First-principles data

Formula; Symmetry; Case; Method; Result; experiment
Sc₂MnCo₃ intermetallic; Cmmm; -; PET-OMat-S (machine-learned potential); bulk modulus B 123 GPa; -
lutetium scandium tantalum oxide (LuScTa₂O₈); P2; -; DFT-PBEsol; heat of formation -3.29 eV/atom; -
ZnAu₂SiS₂Te₂; C2; -; PET-MAD-S 1.6 (machine-learned potential); heat of formation -0.29 eV/atom; -
CsCl-type CsBr; Pm3̄m; -; G0W0+BSE; "binding energy of the lowest Q = 0 exciton 0.571 eV; lowest bright exciton energy 6.409 eV; n_BSE(589 nm) 1.767"; refractive index = 1.6984 (at 589.3 nm)
ReMo₄S₆Te₄; R3m; under 2 GPa; rev-vdW-DF2; N(E) within ~0.4 eV of E_F 0.283 states/eV per atom; -
Co4CuRhAl2; Cmmm; -; PET-OMat-S (machine-learned potential); lowest optical phonon frequency at Γ (imaginary shown as negative) 72.12 1/cm; -
MgZrPd₂ intermetallic; Fm3̄m; -; PBEsol+DMFT; calculated bandgap energy 0.00 eV; -
ordered SnPbSe₀.₅Te₁.₅; Cmmm; -; DFT-r2SCAN; volume per atom 32.4 Å³/atom; -
titanium nitride (Ti₄N₃); I4/mmm; -; DFT-r2SCAN; volume per atom 10.8 Å³/atom; -
B3 BeS; -; +1% biaxial strain parallel to (001); RS-DDH; calculated min. direct gap 7.082 eV; -
hexagonal GaS; -; under uniaxial strain of +0.75% in the [112̄0] direction; MS1; hole eff. mass (directional harmonic avg.) 0.564 m₀; -
zirconium niobium indium carbide (Zr₃NbIn₂C₂); P3m1; -; N12; volume per atom 17.1 Å³/atom; -
niobium tungsten iridium oxide (Nb₂WIrO₈); Imm2; -; DFT-PBEsol; volume per atom 11.3 Å³/atom; -
rubidium strontium antimonide (RbSrSb); P6₃/mmc; -; PBEsol+D3; heat of formation -0.80 eV/atom; -
zinc telluride (ZnTe); P6₄22; -2.4% biaxial strain parallel to (112̄0); QSGW; calculated min. direct gap 1.702 eV; unstrained ZnTe (F-43m): band gap = 2.39 eV (2 K)
hafnium copper nickel germanide (Hf₄CuNi₃Ge₈); I4̄2m; -; DFT-r2SCAN; heat of formation -0.49 eV/atom; -
Hf3ScGe4Sb4; P-1; -; DFT-PBEsol; "N(E) within ~0.4 eV of E_F 0.403 states/eV per atom; energy relative to the I4mm ordering 0.465 meV per atom"; -
C₁₂H₆Se₆; C2/c; under 4 GPa; r²SCAN+D4; volume per atom 12.5 Å³/atom; C12H6Se6 (C2/c) at ambient pressure: volume = 16.01 Å³/atom (295 K, diffraction)
TiCu₂Zn intermetallic; P4/mmm; -; HSE12s; N(E) within ~0.4 eV of E_F 0.593 states/eV per atom; -
Cs2AuCuTe2; C2/m; -; DFT-PBEsol; bulk modulus B 13 GPa; -
ordered Hg₀.₂₅Mg₀.₇₅S; R3m; -; DFT-PBEsol; "mass per unit volume 3.585 g/cm^3; average nearest-neighbor distance ⟨d_NN⟩ 2.458 Å; a-axis length 4.046 Å; unit-cell edge length c 39.37 Å; average of the 4 shortest interatomic distances from the Mg site 2.455 Å"; -
Zn₂GdSiGe; P4/mmm; -; DFT-PBEsol; magnetic moment per atom 1.39 μB per atom; -
RbLiZnS2; I-4m2; -; AM05; bulk modulus B 33 GPa; -
Cd3MgS2Te2; Pm; -; DFT-r2SCAN; heat of formation -0.78 eV/atom; -